First-principles data

According to r2SCAN+D3(BJ), C7H11NO4 (P21) (at 4 GPa) has a directionally averaged hole effective mass (harmonic mean) of 2.111 mₑ. At the DFT-HSE06 level, hexagonal FeMg6Ge2 (P-62m, hexagonal) (remark: doubtful: the run may have ended in a false, metastable or unconverged electronic or spin state) shows a net spin moment of 0.23 μ_B/atom. At the DFT-r2SCAN level, monoclinic Nb2BiS6 (C2/m, monoclinic) shows an atomic volume of 23.6 A^3/atom. At the SCAN0 level, cubic LiLuNiSn (F-43m, cubic) shows a computed energy band gap of 1.32 eV. At the DFT-r2SCAN level, monoclinic PtWS4 (C2/m, monoclinic) shows a mean density of states in a window of roughly ±0.2 eV centred on EF of 0.440 states/eV per atom. At the HSE06@PBE level, monoclinic MgZnO2 (Cm, monoclinic) ((001)-plane biaxial strain: +1.6%) shows a computed Eg (direct) of 3.611 eV. Experimentally, MgZnO2 (alloy, P63mc) has a band gap of 4.5 eV (film). According to DFT-PBEsol, AgAlFBr3 (P1) has an E_f of -1.37 eV per atom. At the DFT-r2SCAN level, Ag3InGa2Se6 (C2/m) (+1.5% uniaxial strain along [100]) (remark: doubtful: the cells may differ in a second way, such as a distortion that only some of them made, so their differences needn't come from the stated change) shows a cell length b of 11.43 Å, a lattice parameter c of 6.902 Å, an average nearest-neighbor distance of 2.634 Å, a shortest Ag–neighbor distance in the first coordination shell of 2.646 Å, a first-shell Ag bond distance (max.) of 2.991 Å and an average lateral strain of -0.253 %.